- (001)-oriented B1 silver monochloride surface, 8.4 Å thick film: PBE surface energy 0.12 J/m2
- 4H-germanium (P6₃/mmc), neutral interstitial germanium, 32-atom host supercell: r²SCAN (remark: doubtful: the moment doesn't fit the electron count, so bands are partly filled on this k-mesh) net spin moment of the cell 0.655 μB, largest spin moment on one atom 0.116 μB
- ordered InTe₀.₂₅Se₀.₂₅S₀.₅ (Cm), atomically thin sheet, number of layers: 2: LDA (remark: doubtful) ionization potential 5.64 eV
- Si₂CGe (Cm), arsenic on the germanium site (site 3 of 4), substituted fraction x = 1/8: r²SCAN density of states within about 0.4 eV of the Fermi level 0.127 states/eV per atom
- (110)-oriented chalcopyrite copper indium disulfide surface, 5.9 Å thick film: PBE+D3 computed band gap 0.92 eV [experiment: bulk CuInS2 (chalcopyrite, I-42d): band gap = 1.55 eV (direct)]
- Zr₈N₅ (P4̄m2): PBEsol density of states within about 0.4 eV of the Fermi level 0.480 states/eV per atom
- hafnium(IV) oxide, (100) thin film, approximately 10 Å thick, with Se on the outermost O sites: HSE06@PBE ionization potential 5.72 eV
- LiPd₂Sn (Fm3̄m): SCAN density of states within about 0.4 eV of the Fermi level 0.389 states/eV per atom
- Cd₅MgS₂Se₄ (P3m1), gallium on the cadmium site (site 1 of 5), with 6.67% gallium: PBEsol lattice constant a 4.227 Å, lattice constant c 20.65 Å, mean distance from the doped site to its 4 nearest neighbours 2.521 Å, change in volume per atom -0.325 %
- Au2S3 (Fdd2), (010) surface, 3.5 Å film: PBEsol surface energy 0.25 J/m2
- cubic cadmium(II) selenide (F4̄3m): r²SCAN volume 28.9 Å³/atom [experiment: CdSe (P63mc): volume = 28.05 Å³/atom (diffraction)]
- HfSn₃O₈ (C2/m): PBE volume 12.8 Å³/atom
- NiAs-type vanadium monophosphide: LDA (VWN) density of states within about 0.2 eV of the Fermi level 0.656 states/eV per atom, mean Fermi velocity 2.351 10⁵ m/s
- Rb₂KAsF₆ (Fm3̄m): r²SCAN volume 18.7 Å³/atom
- Ta₃CrSe₈, arsenic on the selenium site (site 3 of 4) in a sheet, substituted fraction x = 1/24: PBEsol density of states within about 0.4 eV of the Fermi level 0.315 states/eV per atom, spin polarisation near the Fermi level -21.73 %, largest spin moment on one atom 1.851 μB
- TiMoS₄ (R3m), arsenic on the sulfur site (site 2 of 4), substituted fraction x = 1/16: MACE-MPA-0 (machine-learned potential) (remark: doubtful: it includes the strain energy of another functional's geometry) substitution energy 1.50 eV